r²SCAN run on rhombohedral NbSn₃S₇Se [R3m] finished: calculated density = 4.358 g cm⁻³, avg. NN distance rNN = 2.543 Å, cell length a = 7.460 Å, length of lattice vector c = 17.84 Å, ⟨d⟩ from the Nb site to its 6 NNs = 2.490 Å
PBEsol run on hexagonal Cs₃Cl₂Br [P6̄m2], uniaxial strain ε = -0.8% along [0001] finished: lowest q = 0 optical phonon frequency ν_opt (minus sign if imaginary) = 35.02 cm^-1, average ε∞ = 2.587, directionally averaged long-wavelength refractive index = 1.609, birefringence (ne − no) = 0.035
PBEsol run on SrBaO4 [C2/m] finished: cell volume per atom = 14.9 Å^3/atom
LAK run on A15 Mo₃Si [Pm3̄n] finished: formation energy per atom = -0.29 eV/atom; vs experiment: formation enthalpy -117 kJ/mol (298 K)
PBEsol run on monoclinic Sc₄CuSeS₂ [P2/m], fixed Y₄CuSeS₂ cell finished: N(E) within ~0.2 eV of EF = 0.724 states/eV per atom
r²SCAN run on orthorhombic Hf₅C₄O [Immm] finished: cell volume per atom = 12.4 Å^3/atom
GW (G0W0 from PBE) run on tetragonal MgGeO₃ [P4mm] finished: theoretical min. direct gap = 4.781 eV; vs experiment: MgGeO3 (Pbca): optical gap 5.68 eV (polycrystal, 295 K, diffuse reflectance)
MS1 run on cubic Cr₄GaTe₄Se₄ [F4̄3m], fixed Mo₄GaTe₄Se₄ cell finished: theoretical energy band gap = 0.00 eV
r²SCAN run on SrN6 [P21/m], +1% uniaxial strain along [100] finished: cell volume per atom = 14.3 Å^3/atom
PET-MAD-S 1.6+D3(BJ) (machine-learned potential) run on trigonal HgCd₃S₃Te [P3m1] finished: formation energy per atom = -0.60 eV/atom
MACE-MPA-0 (machine-learned potential) run on tetragonal MnCo₂InN [P4/mmm] finished: cell volume per atom = 11.7 Å^3/atom
PBEsol run on cristobalite-type GeO₂ [P4₁2₁2] finished: mh* (harmonic average over directions) = 2.705 m₀